Computed values

Measurements on bulk GaN (zincblende, F-43m) find a band gap of 3.3 eV (0 K, direct). Within PBE, the (110) surface of zinc-blende GaN (F-43m) (6.4 Å film) is found to have a theoretical energy band gap of 1.52 eV.

When bulk GaNi3 (Cu3Au type, Pm-3m) is measured, the band gap is 0 eV (a metal, no gap). The (111) facet of gamma′-GaNi3 (t_film = 8.1 Å) was studied in PBE, where its theoretical energy band gap equals 0.00 eV.

In the lab, LiNbO3 (R3c) shows an optical gap of 3.9 eV (single crystal, 298 K, approximate, absorption edge near 320 nm, undoped, unreduced). ferroelectric LiNbO3 (R3c) was studied in PBE+D3(BJ), where its theoretical energy band gap equals 3.52 eV.

In the lab, AlN (P63mc) shows a band gap of 6.02 eV (298 K, direct). Within r²SCAN, AlN (Fm-3m) is found to have a theoretical energy band gap of 5.56 eV.

When bulk GeSe2 (amorphous) is measured, the optical gap is 2.2 eV (optical absorption). The (110) facet of GeSe2 (germanium diselenide) (I-42d) (t_film = 15.0 Å) was studied in PBE, where its theoretical energy band gap equals 1.41 eV.

The (0001) facet of Sn2Mo (P6222) (t_film = 9.8 Å) was studied in HSEsol, where its theoretical energy band gap equals 0.00 eV.

The (110) facet of CsCl-type FeV (t_film = 6.1 Å) was studied in PBE, where its theoretical energy band gap equals 0.00 eV.

La4Sr3 (Cm) was studied in WC, where its theoretical energy band gap equals 0.00 eV.

Experimentally, bulk PbLi2GeS4 (I-42m) has a band gap of 2.41 eV. Within HSE06@PBE, the (100) facet of PbLi2GeS4 (I-42m) (t_film = 13.0 Å) is found to have a theoretical energy band gap of 2.78 eV.

The (010) facet of Ge2N2O (Cc) (t_film = 10.8 Å) was studied in HSE06@PBE, where its theoretical energy band gap equals 3.25 eV.

In the lab, Si0.5Ge0.5 (alloy, amorphous) shows an optical gap of 1.45 eV (film, hydrogenated a-Si,Ge:H, about 50 at.% Ge, glow discharge, Tauc plot). zinc-blende SiGe was studied in optB88-vdW, where its theoretical energy band gap equals 0.72 eV.

InScGaAlO6 (R3) was studied in LDA, where its theoretical energy band gap equals 3.29 eV.